Simulation summary

We ran HSE06 on Na2Al4O7 (P-31m) and found that its calculated VBM–CBM gap is 5.8 eV.
When SrCu2O2 (I4_1/amd) is calculated with DD-r²SCANH with spin-orbit coupling, the calculated VBM–CBM gap is 3.6 eV. In experiments on SrCu2O2 (I41/amd), the band gap is 3.3 eV.